Calculated properties

chalcopyrite GaInP₂ [I4̄2d] by DD-RSH-CAM with spin-orbit coupling -> computed energy band gap 2.00 eV [observed: GaInP2 (alloy, F-43m): band gap = 1.9 eV (295 K)]
Tb₂KI₇ [C2/m] by r2SCAN+rVV10 -> electron DOS mass 4.01 m0, valence-band DOS effective mass 10.09 m0, minimum energy separation to the next conduction band for states near the CBM 0.01 eV, m*_e along the lightest axis 2.58 m0, effective electron mass m_n* in the direction of largest mass 6.83 m0, absolute CBM offset between spin channels 0.00 eV